Calculated properties

[r2SCAN] ordered Ge0.375Si0.625 in Cmm2, uniaxial [010] strain of -0.8%: lattice constant a = 7.804 Å, lattice constant b = 7.745 Å, lattice constant c = 5.532 Å, density = 3.559 g/cm³, mean distance to the nearest neighbour = 2.371 Å, shortest distance from Si to its first shell of neighbours = 2.357 Å
[PBEsol] NaI in Fm-3m, -4.5% uniaxial strain along [111]: lattice constant a = 6.371 Å, density = 3.859 g/cm³, mean distance to the nearest neighbour = 3.186 Å, shortest distance from I to its first shell of neighbours = 3.186 Å, longest distance from I to its first shell of neighbours = 3.186 Å, mean transverse strain = 1.581 % [measured: unstrained NaI (Fm-3m): a = 6.473 Å, density = 3.67 g/cm³]
[PBEsol] Y3Sc3InN7 (yttrium scandium indium nitride) in R3m: lattice constant a = 3.313 Å, lattice constant c = 56.11 Å, density = 5.739 g/cm³, mean distance to the nearest neighbour = 2.323 Å, shortest distance from In to its first shell of neighbours = 2.335 Å, longest distance from In to its first shell of neighbours = 2.336 Å
[r2SCAN] ordered Sc0.6Al0.4N in C2/m, biaxial ε_∥ = -3%, (100) plane: lattice constant a = 10.19 Å, lattice constant b = 2.988 Å, lattice constant c = 7.302 Å, density = 4.383 g/cm³, mean distance to the nearest neighbour = 2.088 Å, shortest distance from N to its first shell of neighbours = 2.032 Å
[PBE+U] K2Co2F7 (potassium cobalt fluoride) in C2: lattice constant a = 13.36 Å, lattice constant b = 7.631 Å, lattice constant c = 7.985 Å, β of the conventional cell = 126.5 °
[r2SCAN] MgHg2ZnO4 in Pmmm, at 8 GPa: lattice constant a = 3.246 Å, lattice constant b = 4.548 Å, lattice constant c = 6.475 Å, density = 9.638 g/cm³, mean distance to the nearest neighbour = 2.274 Å, shortest distance from Mg to its first shell of neighbours = 2.273 Å
[PBE] CrTi6C4Al in P-6m2, biaxial ε_∥ = -0.5%, (0001) plane: lattice constant a = 3.043 Å, lattice constant c = 18.58 Å, density = 4.615 g/cm³, mean distance to the nearest neighbour = 2.223 Å, shortest distance from Cr to its first shell of neighbours = 2.800 Å, longest distance from Cr to its first shell of neighbours = 3.043 Å
[PBE] SnGe3SSe3 in R3m: lattice constant a = 4.000 Å, lattice constant c = 41.63 Å, density = 5.229 g/cm³, mean distance to the nearest neighbour = 2.706 Å
[PBEsol] InMnF3 (indium manganese fluoride) in R3m: lattice constant a = 6.018 Å, lattice constant c = 7.280 Å, density = 4.947 g/cm³, mean distance to the nearest neighbour = 2.197 Å
[PBE] sodium sulfide in P63/mmc: lattice constant a = 4.661 Å, lattice constant c = 6.626 Å, density = 2.079 g/cm³, mean distance to the nearest neighbour = 2.848 Å, shortest distance from S to its first shell of neighbours = 2.691 Å, longest distance from S to its first shell of neighbours = 2.691 Å [measured: Na2S (Fm-3m): density = 1.856 g/cm³ (293 K)]
[PBE] Ta2V2Ni2C (tantalum vanadium nickel carbide) in I-4m2: lattice constant a = 8.025 Å, lattice constant c = 11.21 Å
[PBEsol] Au-Ag compound Au2Ag in P63/mmc: lattice constant a = 4.642 Å, lattice constant c = 5.509 Å, density = 16.21 g/cm³, mean distance to the nearest neighbour = 2.705 Å
[PBE+D3(BJ)] NbWMo2Se8 (niobium tungsten molybdenum selenide) in Pmm2, biaxial ε_∥ = +1.5%, (010) plane: lattice constant a = 3.364 Å, lattice constant b = 12.50 Å, lattice constant c = 5.830 Å, density = 7.452 g/cm³, mean distance to the nearest neighbour = 2.546 Å, shortest distance from W to its first shell of neighbours = 2.542 Å
[PBE+U] LiPdFeF6 (lithium palladium iron fluoride) in P-31c: lattice constant a = 5.176 Å, lattice constant c = 9.389 Å
[rev-vdW-DF2] ordered MoS0.25Te1.75 in P3m1: lattice constant a = 3.487 Å, lattice constant c = 27.68 Å, density = 7.459 g/cm³, mean distance to the nearest neighbour = 2.682 Å
[PBEsol] ordered In0.5Ga0.5Sb in P3m1, at p = 4.5 GPa: lattice constant a = 4.327 Å, lattice constant c = 7.182 Å, density = 6.104 g/cm³, mean distance to the nearest neighbour = 2.627 Å, shortest distance from Sb to its first shell of neighbours = 2.589 Å, longest distance from Sb to its first shell of neighbours = 2.745 Å
[PBE] Au-Sn-Bi compound Au10SnBi in C2, uniaxial [100] strain of +1.6%: lattice constant a = 10.34 Å, lattice constant b = 5.180 Å, lattice constant c = 9.165 Å, density = 16.36 g/cm³, mean distance to the nearest neighbour = 2.919 Å, shortest distance from Sn to its first shell of neighbours = 2.944 Å
[PBEsol] LuTaO4 in P-4m2, at 2.5 GPa: lattice constant a = 3.517 Å, lattice constant c = 5.194 Å, density = 10.85 g/cm³, mean distance to the nearest neighbour = 2.066 Å, mean distance from the Lu site to its 4 nearest neighbours = 2.121 Å [measured: LuTaO4 (phase not stated) at ambient pressure: density = 9.75 g/cm³]
[PBEsol] LiAgSe (lithium silver selenide) in P21, biaxial ε_∥ = +1.5%, (001) plane: lattice constant a = 4.167 Å, lattice constant b = 7.984 Å, lattice constant c = 6.651 Å, density = 5.819 g/cm³, mean distance to the nearest neighbour = 2.641 Å, shortest distance from Li to its first shell of neighbours = 2.611 Å
[PBEsol] NaLiCo2O4 (sodium lithium cobalt oxide) in Pmm2, uniaxial [001] strain of -1.6%: lattice constant a = 2.847 Å, lattice constant b = 3.900 Å, lattice constant c = 6.731 Å, density = 4.707 g/cm³, mean distance to the nearest neighbour = 1.930 Å, shortest distance from Na to its first shell of neighbours = 2.136 Å
[PBE] GeSi3C3Sn in Pmm2, +3% uniaxial strain along [100]: lattice constant a = 3.232 Å, lattice constant b = 7.357 Å, lattice constant c = 4.724 Å, density = 4.607 g/cm³, mean distance to the nearest neighbour = 2.035 Å, shortest distance from Si to its first shell of neighbours = 1.904 Å
[PBEsol] ordered AlAs0.5Sb0.5 in R3m, biaxial ε_∥ = +1%, (0001) plane: lattice constant a = 4.230 Å, lattice constant c = 20.46 Å, density = 3.938 g/cm³, mean distance to the nearest neighbour = 2.527 Å, shortest distance from Al to its first shell of neighbours = 2.467 Å, longest distance from Al to its first shell of neighbours = 2.664 Å
[r2SCAN] InAlGa2O6 in Cm, +3.6% uniaxial strain along [100]: lattice constant a = 11.85 Å, lattice constant b = 3.045 Å, lattice constant c = 6.225 Å, density = 5.804 g/cm³, mean distance to the nearest neighbour = 1.889 Å, shortest distance from In to its first shell of neighbours = 1.995 Å
[PBEsol] ordered Ge0.75Si0.25O2 in C2/m: lattice constant a = 8.719 Å, lattice constant b = 5.669 Å, lattice constant c = 4.375 Å, density = 5.743 g/cm³, mean distance to the nearest neighbour = 1.826 Å, β of the conventional cell = 90.19 °
[PBEsol] Zr2CN in R-3m: lattice constant a = 3.264 Å, lattice constant c = 16.00 Å, density = 7.036 g/cm³, mean distance to the nearest neighbour = 2.305 Å, shortest distance from C to its first shell of neighbours = 2.302 Å, longest distance from C to its first shell of neighbours = 2.302 Å
[rev-vdW-DF2] GeBiSbS4 in R3m, biaxial ε_∥ = +1%, (0001) plane: lattice constant a = 3.951 Å, lattice constant c = 37.31 Å, density = 5.250 g/cm³, mean distance to the nearest neighbour = 2.702 Å, shortest distance from Bi to its first shell of neighbours = 2.759 Å, longest distance from Bi to its first shell of neighbours = 2.930 Å
[PBE] Ba2TiSnO6 (barium titanium tin oxide) in P4/mmm: lattice constant a = 4.106 Å, lattice constant c = 8.171 Å, density = 6.476 g/cm³, mean distance to the nearest neighbour = 2.185 Å, shortest distance from Ti to its first shell of neighbours = 1.962 Å, longest distance from Ti to its first shell of neighbours = 2.053 Å
[PBEsol] Pb3ZrTi2O9 (lead zirconium titanium oxide) in Pmm2, biaxial ε_∥ = +0.5%, (001) plane: lattice constant a = 3.977 Å, lattice constant b = 11.83 Å, lattice constant c = 4.251 Å, density = 7.910 g/cm³, mean distance to the nearest neighbour = 2.020 Å, shortest distance from Ti to its first shell of neighbours = 1.757 Å
[PBE] parkerite-type Pd3Bi2Se2, biaxial ε_∥ = -1%, (100) plane: lattice constant a = 12.00 Å, lattice constant b = 8.483 Å, lattice constant c = 8.451 Å, density = 9.437 g/cm³, mean distance to the nearest neighbour = 2.589 Å, shortest distance from Se to its first shell of neighbours = 2.480 Å [measured: Pd3Bi2Se2 (monoclinic parkerite-type, C2/m): a = 11.74, b = 8.434, c = 8.416 Å (single crystal, 296 K, single-crystal XRD, on the paper's own axes)]
[r2SCAN] Ge2BiSbTe5 in Cm: lattice constant a = 13.68 Å, lattice constant b = 6.129 Å, lattice constant c = 9.642 Å, density = 6.273 g/cm³, mean distance to the nearest neighbour = 2.818 Å, β of the conventional cell = 133.1 °
[r2SCAN] YNbO4 in P21/c: lattice constant a = 5.835 Å, lattice constant b = 4.970 Å, lattice constant c = 5.786 Å, density = 5.187 g/cm³, mean distance to the nearest neighbour = 2.010 Å, β of the conventional cell = 110.3 ° [measured: YNbO4 (C2/c): density = 5.52 g/cm³]
[PBE] CdHgZnTe3 (cadmium mercury zinc telluride) in P1, Cm-ordered, unlike-pair fraction 71%: lattice constant a = 4.563 Å, lattice constant b = 6.485 Å, lattice constant c = 7.914 Å, density = 6.237 g/cm³, mean distance to the nearest neighbour = 2.737 Å